DFT (PBE) run on orthorhombic Ag₂InGaTe₄ [Ama2, no. 40], +2% (001) biaxial strain finished: average volume per atom = 34.1 Å³/atom
MACE-MPA-0 (machine-learned potential) run on trigonal Sr₃ZrTi₂O₉ [P3̄m1, no. 164] finished: average volume per atom = 13.1 Å³/atom
DFT (PBEsol) run on rhombohedral Rb₄Au₇Sn₂ [R3̄m, no. 166], uniaxial [0001] strain of +1.5% finished: average volume per atom = 29.8 Å³/atom [measured: unstrained Rb4Au7Sn2 (R-3m): volume = 29.88 Å³/atom (diffraction)]
rigid-ion Morse (force field) run on monoclinic ScAl₃O₆ [Cm, no. 8] finished: average volume per atom = 9.8 Å³/atom
DFT (PBEsol) run on cubic PdFe [Pm3̄m, no. 221] (remark: not the ground state) finished: average volume per atom = 13.5 Å³/atom
r2SCAN+SOC run on bromargyrite (AgBr) finished: average volume per atom = 24.2 Å³/atom [measured: volume = 24.04 Å³/atom (diffraction)]
DFT (PBE) run on monoclinic Sc₂AlGa₃Sb₆ [Cm, no. 8], at 1.5 GPa finished: average volume per atom = 24.9 Å³/atom
DFT (PBEsol) run on Li4SnSiP4 [Amm2] finished: average volume per atom = 18.0 Å³/atom
DFT (PBEsol) run on monoclinic Sn₂C₃Si₃ [Cm, no. 8] finished: average volume per atom = 15.1 Å³/atom
SevenNet-l3i5+D3(BJ) (machine-learned potential) run on monoclinic YAl₃N₄ [C2/m, no. 12] finished: average volume per atom = 9.9 Å³/atom
DFT (PBE) run on rhombohedral ZnPb₄Se₄S₄ [R3m, no. 160] finished: average volume per atom = 28.3 Å³/atom
PBEsol+D3(BJ) run on CuInC2O6 [R-3], +2.25% biaxial strain in the (0001) plane finished: average volume per atom = 10.4 Å³/atom
DFT (PBEsol) run on tetragonal MnFeNi₂ [I4̄m2, no. 119], uniaxial [100] strain of +1.5% (remark: not the ground state; doubtful: the cells may be in different spin or electronic states, so their differences needn't come from the stated change) finished: average volume per atom = 11.2 Å³/atom
DFT (PBEsol) run on ceria (CeO2) [Fm-3m], +1% biaxial strain in the (001) plane finished: average volume per atom = 13.3 Å³/atom [measured: unstrained CeO2 (Fm-3m): volume = 13.18 Å³/atom (298 K, diffraction)]
DFT (PBEsol) run on cubic PbTaSbO₆ [F4̄3m, no. 216] finished: average volume per atom = 13.7 Å³/atom
DFT (PBEsol) run on hexagonal Hf₃Al₃C₅ [P6₃/mmc, no. 194], at 5 GPa finished: average volume per atom = 11.5 Å³/atom
MACE-MPA-0+D3(BJ) (machine-learned potential) run on LiTaN2 [R-3m] finished: average volume per atom = 12.5 Å³/atom
DFT (LDA) run on zincblende CdS [F4̄3m, no. 216], -1% (001) biaxial strain finished: average volume per atom = 23.7 Å³/atom [measured: unstrained CdS (F-43m): volume = 24.81 Å³/atom (diffraction)]
MACE-MPA-0 (machine-learned potential) run on SnSSe [Cc], +0.8% uniaxial strain along [010] finished: average volume per atom = 31.4 Å³/atom
DFT (PBE) run on K3TaSb2O9 [P-3m1] finished: average volume per atom = 13.3 Å³/atom
SevenNet-0+D3(BJ) (machine-learned potential) run on rhombohedral NaNbS₃ [R3c, no. 161] finished: average volume per atom = 21.6 Å³/atom
MACE-MPA-0+D3(BJ) (machine-learned potential) run on ZrCl4 [P2/c], at 1.5 GPa finished: average volume per atom = 26.2 Å³/atom [measured: ZrCl4 (P2/c) at ambient pressure: volume = 27.82 Å³/atom (diffraction)]
MACE-MPA-0 (machine-learned potential) run on L12 Fe₃Pd [Pm3̄m, no. 221], at 3 GPa, starting from the P4/mmm structure finished: average volume per atom = 12.7 Å³/atom [measured: Fe3Pd (Pm-3m) at ambient pressure: volume = 13.91 Å³/atom (diffraction)]
RPBE run on wurtzite CdSe [P63mc] finished: average volume per atom = 31.1 Å³/atom [measured: volume = 28.05 Å³/atom (diffraction)]